Task: estimate the r2SCAN result for tetragonal MnU2N2 (I4/mmm).
Answer: largest site-resolved magnetic moment 2.74 μ_B, magnetic polarization J 0.33 T and abs((N_↑ − N_↓)/(N_↑ + N_↓)) at EF 62 %

Task: estimate the r²SCAN+rVV10 result for hexagonal Ga2HfS4 (P63/mmc).
Answer: energy to release solid elemental sulfur 1.54 eV per S atom and first-step mass loss due to S release 14.4 %

Q: What does r2SCAN give for Ti8Co16Ga3Ge4C2 (I4/mmm)?
A: The largest site-resolved magnetic moment is 1.18 μ_B, the magnetic polarization J is 0.45 T, the abs((N_↑ − N_↓)/(N_↑ + N_↓)) at EF is 100 % and the min(E_non-FM) − EFM is 35 meV per magnetic atom.

In experiments on ZnSnP2 (I-42d), the formation enthalpy is -86.6 kJ/mol.
Task: estimate the the RPA on formation and cohesion (on PBEsol's orbitals) result for ordered chalcopyrite zinc tin phosphide (remark: from white Sn).
Answer: RPA formation energy -0.27 eV atom⁻¹

Q: What does r²SCAN+U give for orthorhombic LiCoP3O9 (P212121)?
A: The density ρ is 3.22 g cm⁻³ and the energy above the convex hull of competing phases is -7 meV atom⁻¹.

Task: estimate the r2SCAN result for hexagonal Zr5Pb3P (P63/mcm).
Answer: net spin moment 0.0 Bohr magnetons per atom

Q: What does r²SCAN+rVV10 give for cubic HeK2SiF6 (Fm-3m)?
A: The volume per atom is 13 Å^3/atom.

Task: estimate the r2SCAN result for B2 PdAl (Pm-3m).
Answer: calculated band-gap energy 0.0 eV

Task: estimate the r2SCAN result for GdAuSi (P63/mmc).
Answer: bulk elastic modulus 104 GPa

Experiment gives Cs2HgPdCl6 (I4/mmm) a volume of 30.03 Å³/atom (diffraction).
Q: What does r²SCAN+rVV10 give for Cs2HgPdCl6 (Fm-3m)?
A: The volume per atom is 27 Å^3/atom.

Q: What does diffusion Monte Carlo on cohesion (with LDA's fixed nodes, against r²SCAN+rVV10) give for SeO2 (P42/mbc)?
A: The change in cohesive energy on going from DFT to diffusion QMC is -0.29 eV atom⁻¹.

Measurements on Hg3Te2I2 (monoclinic, C2/c) find a band gap of 2.1 eV.
Task: estimate the r²SCAN with spin-orbit coupling result for cubic Hg3Te2I2 (I213).
Answer: electronic band gap Eg at the r²SCAN+SOC level 1.75 eV

Q: What does r²SCAN+rVV10 give for triclinic Gd3NCl6 (P-1)?
A: The volume per atom is 25 Å^3/atom.

Q: What does r2SCAN give for K4Fe(CN)5 (Cm)?
A: The formation energy is -0.2 eV atom⁻¹.

Task: estimate the r2SCAN result for orthorhombic ScB2C (Pbam).
Answer: density ρ 3.51 g cm⁻³, energy above the convex hull of competing phases 19 meV atom⁻¹, cohesion energy 6.66 eV atom⁻¹ and density of states at the Fermi level 0.20 per eV per atom

Task: estimate the PBE result for CsMgBi (P4/nmm).
Answer: volume per atom 40 Å^3/atom

Q: What does r2SCAN give for monoclinic Pr2MgIrO6 (P21/c) (remark: 4f moments left out; the magnetic order is undecided)?
A: The largest site-resolved magnetic moment is 0.47 μ_B, the magnetic polarization J is 0.09 T and the min(E_non-FM) − EFM is 0.0 meV per magnetic atom.

Q: What does r²SCAN+rVV10 give for monoclinic MnPdTe4 (C2/m)?
A: The density ρ is 7.33 g cm⁻³, the energy above the convex hull of competing phases is 22 meV atom⁻¹, the cohesion energy is 3.34 eV atom⁻¹ and the density of states at the Fermi level is 0.39 per eV per atom.

Q: What does r2SCAN give for rhombohedral BiAlO3 (R3c)?
A: The calculated band-gap energy is 3.5 eV.

Q: What does r2SCAN give for tetragonal YMgSn (I4/mmm)?
A: The bulk elastic modulus is 62 GPa.

Task: estimate the G0W0@r²SCAN result for perovskite potassium magnesium trifluoride (Pm-3m) (start: r²SCAN).
Answer: smallest vertical quasi-particle gap at the G₀W₀ level with an r²SCAN reference 12.75 eV and G₀W₀/r²SCAN gap difference Eg(direct) − Eg(fundamental) 0.33 eV

When LuTaO4 (P2/c) is measured, the volume is 11.92 Å³/atom (diffraction).
Q: What does r2SCAN give for M-type lutetium tantalate?
A: The volume per atom is 12 Å^3/atom.

When CsNO3 (P31) is measured, the density is 3685 kg/m³ (298 K).
Task: estimate the r2SCAN result for orthorhombic cesium nitrate (Pmmn).
Answer: density ρ 3.69 g cm⁻³, energy above the convex hull of competing phases -270 meV atom⁻¹ and cohesion energy 3.87 eV atom⁻¹

Task: estimate the r²SCAN+rVV10 result for trigonal Ti2CBr2 (P-3m1).
Answer: formation energy -1.3 eV atom⁻¹

Task: estimate the PBEsol with spin-orbit coupling, self-consistent result for orthorhombic TaWFeB2 (Cmmm).
Answer: self-consistent PBEsol magnetocrystalline anisotropy constant K 4.32 MJ/m³ and self-consistent PBEsol magnetocrystalline anisotropy energy per magnetic atom 1.46 meV

Q: What does PBE give for UMn2P2 (I4/mmm)?
A: The net spin moment is 0.0 Bohr magnetons per atom.

As measured, CrN (Fm-3m) has a formation enthalpy of -125 kJ/mol, or -0.648 eV/atom (298 K).
Task: estimate the PBE result for rhombohedral chromium mononitride (R-3m).
Answer: formation energy -0.5 eV atom⁻¹

Q: What does HSE06 give for cubic Ba2ThTiO6 (Fm-3m)?
A: The calculated minimum direct band gap is 4.54 eV, the density ρ is 7.03 g cm⁻³ and the energy above the convex hull of competing phases is 96 meV atom⁻¹.

Q: What does HSE06 give for cubic Cs2BiPaO6 (Fm-3m)?
A: The calculated minimum direct band gap is 2.41 eV.

Q: What does r²SCAN+rVV10 give for trigonal K3Fe5S9 (P-3m1)?
A: The volume per atom is 21 Å^3/atom.

Task: estimate the r2SCAN result for hexagonal CrVS3 (P6322).
Answer: formation energy -1.1 eV atom⁻¹

Task: estimate the r2SCAN result for monoclinic Na7Li5O6 (C2).
Answer: density ρ 2.33 g cm⁻³, energy above the convex hull of competing phases 88 meV atom⁻¹ and cohesion energy 3.33 eV atom⁻¹